1. Ag4GeSb3Te8 (#166): r²SCAN average DOS within approximately ±0.4 eV of the Fermi level 0.264 states/eV per atom
2. TiSi3TaC5 (#156), substitutional B impurity at the C site (BC) (site 2 of 5), substituted fraction x = 1/20: PBEsol substitution energy 1.32 eV
3. IrRh5Sn8 (#2): HSE06 volume per atom 19.8 Å^3/atom
4. Mg2MnBr6 (#162): LAK (remark: doubtful) effective mass of electrons 2.28 m_e
5. Mg5S3TeSe (#44): LDA (remark: doubtful: it includes the strain energy of another functional's geometry) alloy formation enthalpy from the Immm parent compounds Mg5S3Se2 and Mg5S3Te2 12.34 meV atom⁻¹
6. delta-YH2 (Fm-3m): MACE-MPA-0 (machine-learned potential) shear modulus (VRH average) 61.50 GPa, Young's modulus E in the Hill approximation 151.4 GPa, C11 145.0 GPa, C12 68.08 GPa, C44 84.21 GPa, ν_VRH 0.231; vs measured: shear modulus 56.6 GPa (polycrystal, resonant ultrasound spectroscopy), Young's modulus 139 GPa (polycrystal, resonant ultrasound spectroscopy)
7. NiTaO4 (#109): PET-OMat-S (machine-learned potential) B_0 138 GPa
8. MnGa2SbO8 (Cmmm), neutral Ga vacancy, 24-atom cell, from the pure elements: BEEF-vdW (remark: doubtful: it includes the strain energy of another functional's geometry) E_f 8.59 eV
9. LaBi3 (I4/mmm), (100) surface, 9.4 Å film: r²SCAN surface formation energy 0.57 J/m2
10. CrNiF6 (#148), substitutional Cl impurity at the F site (ClF), substituted fraction x = 1/24: r²SCAN substitution energy 2.65 eV
11. LaPdAs (#194), (11-20) slab, d_slab = 8.7 Å: PBEsol ionization energy 3.57 eV
12. RbNaMgO2 (C2/c), (001) surface, 4.6 Å film: HSE06 calculated minimum direct energy gap 2.613 eV
13. ZrRuRhGa (#216), (1 1 0) slab, d_slab = 6.6 Å: HSE06 calculated band gap 0.00 eV
14. CoCu2Al4, (100)-cut slab, slab thickness of about 12 Å, indexed in the ordered cell, Al atoms nearest the surface replaced with Sn: r²SCAN E_vac − E_F 4.20 eV
15. α-WB (I41/amd), (100) surface, 6.2 Å film: PBEsol E_vac − E_F 4.67 eV
16. K2NH5 (#8): PBEsol shear modulus (VRH average) 5.30 GPa, Young's modulus E in the Hill approximation 13.98 GPa, frequency of the highest optical mode at Γ in the computed cell 3124 cm-1, ν_VRH 0.318, longitudinal wave speed c_L in a polycrystal 3.870 km/s, isotropic aggregate V_S 1.998 km/s
17. Ba2InO3Br (P4/nmm), (100) surface, 10.6 Å film: r2SCAN+D3(BJ)+SOC ionization energy 4.86 eV
18. trirutile Ta2VO6, substitutional Cu impurity at the vanadium site (Cu_V), substituted fraction x = 1/4: r²SCAN (remark: not the ground state) substitution energy 3.06 eV
19. infinite-layer SrCuO2 (P4/mmm), Te substituting for Cu, 1 in 8: PBEsol substitution energy -0.02 eV
20. Ba4IrCuZn2 (#187), neutral missing Ba atom (VBa) (next to 3 Ir and 3 Zn), 32-atom supercell, referenced to the pure elements: r²SCAN (remark: doubtful) E_f 2.20 eV
21. WPt3Cu2 (P4/mmm): LDA average DOS within approximately ±0.2 eV of the Fermi level 0.555 states/eV per atom
22. SrZnSb2 (#62), (0 1 0) slab, d_slab = 10.9 Å: r²SCAN surface formation energy 0.66 J/m2
23. Pb8Se3Te5 (#115), neutral missing Te atom (VTe) (site 4 of 4), 32-atom supercell, referenced to the pure elements: r²SCAN E_f 2.27 eV
24. Nb2Co3Ge (P63/mmc): r²SCAN average DOS within approximately ±0.4 eV of the Fermi level 1.095 states/eV per atom
25. Mg3YNi8 (#160), substitutional Cd impurity at the Mg site (CdMg) (next to 4 Mg and 12 Ni), substituted fraction x = 1/12: vdW-DF average DOS within approximately ±0.4 eV of the Fermi level 0.917 states/eV per atom
26. Ga2SiS (#122), (1 1 0) slab, d_slab = 11.7 Å: r2SCAN+D3(BJ)-ATM ionization energy 5.33 eV
27. Sb4O5Cl2 (#14), substitutional Se impurity at the Cl site (SeCl), substituted fraction x = 1/8: SevenNet-l3i5 (machine-learned potential) substitution energy 1.56 eV
28. Ag4Au4Sn (#44): SCAN (remark: doubtful: it includes the strain energy of another functional's geometry) formation enthalpy -0.05 eV atom⁻¹
29. CaAuCu4 (#216), neutral Ca antisite on the Au site (CaAu), 24-atom supercell: vdW-DF-cx average DOS within approximately ±0.4 eV of the Fermi level 0.422 states/eV per atom
30. PtTe5, (100)-cut slab, ~10 Å thick: HSE06 E_vac − E_F 4.87 eV
31. lead(II,IV) oxide (#55), substitutional Ru impurity at the Pb site (RuPb) (site 2 of 2), substituted fraction x = 1/12: optB88-vdW substitution energy 1.96 eV
32. SmRh (Pm-3m), (110) surface, 9.7 Å film: PBEsol E_vac − E_F 3.00 eV